Computed values

[PBE] Mn3 Sn1 [No. 194], (0001)-oriented surface, film thickness 8.6 Å: D(E) averaged from about 0.2 eV below to about 0.2 eV above EF = 1.071 states/eV per atom, degree of spin polarisation around EF = -10.68 %, maximum site-projected spin moment = 2.955 μ_B
[WC] HfCoNiSi2 [I-4m2]: D(E) averaged from about 0.2 eV below to about 0.2 eV above EF = 0.747 states/eV per atom, maximum site-projected spin moment = 0.002 μ_B
[PBE] BaCr2As2 [I4/mmm] (remark: not the ground state): D(E) averaged from about 0.2 eV below to about 0.2 eV above EF = 0.726 states/eV per atom, degree of spin polarisation around EF = -26.02 %, maximum site-projected spin moment = 2.328 μ_B [experiment: ordered moment = 1.88 μB (ThCr2Si2 type tetragonal, for Cr, 2 K, powder neutron diffraction)]
[PBEsol] Ir4 Pt1 [No. 87], (110)-oriented surface, film thickness 12.9 Å: D(E) averaged from about 0.2 eV below to about 0.2 eV above EF = 1.143 states/eV per atom
[LDA] Ge2 Ni3 [No. 187]: D(E) averaged from about 0.2 eV below to about 0.2 eV above EF = 0.465 states/eV per atom
[PW91] Co1 Ni1 Si4 [No. 123], (101)-oriented surface, film thickness 6.2 Å (remark: doubtful): D(E) averaged from about 0.2 eV below to about 0.2 eV above EF = 0.239 states/eV per atom
[PBEsol] Fe2 La1 P2 [No. 139], (101)-oriented surface, film thickness 7.1 Å (remark: doubtful): D(E) averaged from about 0.2 eV below to about 0.2 eV above EF = 1.095 states/eV per atom
[PBEsol] La1 Y1 [No. 160], (11-20)-oriented surface, film thickness 7.4 Å: D(E) averaged from about 0.2 eV below to about 0.2 eV above EF = 1.602 states/eV per atom
[LDA] fluorite-type TiH2, (111)-oriented surface, film thickness 7.7 Å: D(E) averaged from about 0.2 eV below to about 0.2 eV above EF = 0.784 states/eV per atom
[PBEsol] ordered Zr0.5Ti0.5Si [No. 26], (010)-oriented surface, film thickness 10.3 Å: D(E) averaged from about 0.2 eV below to about 0.2 eV above EF = 0.718 states/eV per atom
[PBEsol] B31 NiSi, (001)-oriented surface, film thickness 11.2 Å: D(E) averaged from about 0.2 eV below to about 0.2 eV above EF = 0.394 states/eV per atom
[PBE] Mo1 P1 Ru1 [No. 189], (10-10)-oriented surface, film thickness 21.0 Å: D(E) averaged from about 0.2 eV below to about 0.2 eV above EF = 0.933 states/eV per atom
[PBEsol] Ga2 Zr3 [No. 127], (100)-oriented surface, film thickness 10.9 Å: D(E) averaged from about 0.2 eV below to about 0.2 eV above EF = 1.277 states/eV per atom
[PW91] Al2 Cu3, (001)-cut slab, thickness ≈ 10 Å, indexed as {103} in the underlying tetragonal cell, Sn substituted for the outermost Al (remark: doubtful): D(E) averaged from about 0.2 eV below to about 0.2 eV above EF = 0.304 states/eV per atom
[PBE] AuCdSn2 [P-3m1], (10-10) surface, 15.6 Å film: D(E) averaged from about 0.2 eV below to about 0.2 eV above EF = 0.378 states/eV per atom
[PBE] W2GeSi3 [Amm2], (010) surface, 6.9 Å film: D(E) averaged from about 0.2 eV below to about 0.2 eV above EF = 0.646 states/eV per atom